First-principles data

| compound | space group | lab value | functional | result |
|---|---|---|---|---|
| rhombohedral Sb | R-3m | a = 4.307, c = 11.273 Å (A7, 299 K) | r²SCAN | lattice constant a 4.352 Å; lattice constant c 11.560 Å |
| zeta-Fe2N-type V2C | - | a = 4.57, b = 5.742, c = 5.026 Å (diffraction, on the paper's own axes) | LAK | lattice constant a 4.548 Å; lattice constant b 5.785 Å; lattice constant c 5.034 Å |
| BaMnF4 | Cmc2_1, No. 36 | a = 4.219, b = 15.098, c = 6.001 Å (245 K, diffraction, on the paper's own axes) | revPBE+D3 | lattice constant a 4.284 Å; lattice constant b 15.398 Å; lattice constant c 6.055 Å |
| rock-salt BaSe | Fm-3m | a = 6.6 Å | SCAN | lattice constant a 6.637 Å |
| skutterudite EuOs4Sb12 | - | a = 9.319 Å (X-ray diffraction) | r²SCAN0 | lattice constant a 9.286 Å |
| plattnerite (PbO2) | - | a = 4.94, c = 3.36 Å (rutile type) | vdW-DF-cx | lattice constant a 5.008 Å; lattice constant c 3.432 Å |
| A15 Zr3Au | Pm-3n, No. 223 | a = 5.482 Å (A15) | HSE | lattice constant a 5.503 Å |
| Ni2B | I4/mcm, No. 140 | a = 4.993, c = 4.249 Å (CuAl2 type) | GGA-PBEsol | lattice constant a 4.922 Å; lattice constant c 4.213 Å |
| Ba6BiB3S12 | P21/c | - | HSEsol | lattice constant a 12.807 Å; lattice constant b 20.935 Å; lattice constant c 8.325 Å; cell angle β 101.64 degrees |
| alpha-SrSiO3 | C2/c | a = 12.305, b = 7.129, c = 10.861 Å (single crystal, single-crystal diffraction, on the paper's own axes) | revPBE | lattice constant a 12.618 Å; lattice constant b 7.312 Å; lattice constant c 11.065 Å; cell angle β 111.74 degrees |
| trirutile-type NiTa2O6 | - | a = 4.7, c = 9.1 Å (trirutile) | GGA-PBEsol | lattice constant a 4.726 Å; lattice constant c 9.006 Å |
| tetragonal SrC2 | I4/mmm, No. 139 | a = 4.11, c = 6.68 Å (tetragonal) | GGA-PBEsol | lattice constant a 4.050 Å; lattice constant c 6.744 Å |
| alpha-Ti | P63/mmc | a = 2.95, c = 4.684 Å (α, hP2, 298 K) | MS2 | lattice constant a 2.928 Å; lattice constant c 4.631 Å |
| calcite-type VBO3 | - | a = 4.573, c = 14.32 Å (diffraction) | AM05 | lattice constant a 4.597 Å; lattice constant c 14.436 Å |
| Na2W2O7 | Cmce | a = 7.216, b = 11.899, c = 14.716 Å (diffraction, on the paper's own axes) | revPBE | lattice constant a 7.330 Å; lattice constant b 12.381 Å; lattice constant c 15.351 Å |
| rock-salt MgO | - | a = 4.208 Å | r²SCAN+D3 | lattice constant a 4.184 Å |
| IrGe | Pnma | a = 5.611, b = 3.49, c = 6.281 Å (diffraction, on the paper's own axes) | r²SCAN | lattice constant a 5.572 Å; lattice constant b 3.591 Å; lattice constant c 6.289 Å |
| ScAlO3 perovskite | - | a = 5.231, b = 7.2, c = 4.936 Å (293 K, diffraction, on the paper's own axes) | PBE0 | lattice constant a 5.213 Å; lattice constant b 7.205 Å; lattice constant c 4.924 Å |
| orthoferrite TmFeO3 | - | a = 5.576, b = 7.584, c = 5.251 Å (diffraction, on the paper's own axes) | GGA-PBE | lattice constant a 5.611 Å; lattice constant b 7.604 Å; lattice constant c 5.217 Å |
| Rb2CuCl4 | Cmce | a = 15.54 Å (295 K, neutron powder diffraction, on the paper's own axes) | vdW-DF3-opt2 | lattice constant a 15.642 Å; lattice constant b 6.993 Å; lattice constant c 6.993 Å |
| Bi2MnTe4 | R-3m, No. 166 | a = 4.309, c = 40.679 Å (10 K, neutron powder diffraction) | optB86b-vdW | lattice constant a 4.314 Å; lattice constant c 41.006 Å |
| CdMoTeO6 | P-421m | a = 5.284, c = 9.059 Å (powder X-ray diffraction) | GGA-PBEsol | lattice constant a 5.267 Å; lattice constant c 8.998 Å |
| Cs | Im-3m | a = 6.05 Å (bcc, equilibrium value at absolute zero) | r²SCAN | lattice constant a 6.275 Å |
| covellite CuS | P63/mmc | a = 3.792, c = 16.34 Å (covellite, 298 K, X-ray diffraction) | B3LYP | lattice constant a 3.869 Å; lattice constant c 16.821 Å |
| rhombohedral B4C | R-3m | a = 5.6, c = 12.1 Å | revTPSS | lattice constant a 5.622 Å; lattice constant c 12.070 Å |
| gamma′-Fe4N | - | a = 3.799 Å (γ, powder, in multiphase product, ammonia at 450 C, X-ray diffraction) | r²SCANh | lattice constant a 3.801 Å |
| cubic EuTiO3 | - | a = 3.908 Å (295 K, laboratory powder XRD) | HSEsol | lattice constant a 3.862 Å |
| KSi2P3 | C2/c | - | r²SCAN+D4 | lattice constant a 10.133 Å; lattice constant b 10.131 Å; lattice constant c 21.022 Å; cell angle β 96.92 degrees |
| B2 HoRh | - | a = 3.388 Å (diffraction) | LDA | lattice constant a 3.319 Å |
| CsCuZrS3 | Cmcm, No. 63 | a = 3.781 Å (single crystal, 293 K, single-crystal X-ray diffraction, on the paper's own axes) | revPBE | lattice constant a 3.841 Å; lattice constant b 15.964 Å; lattice constant c 9.952 Å |
| rock-salt LaSe | Fm-3m | a = 6.067 Å (fcc) | r²SCANh | lattice constant a 6.097 Å |
| L12 Cu3Au | - | a = 3.754 Å (ordered, chemically ordered, synchrotron powder XRD) | GGA-PBEsol | lattice constant a 3.713 Å |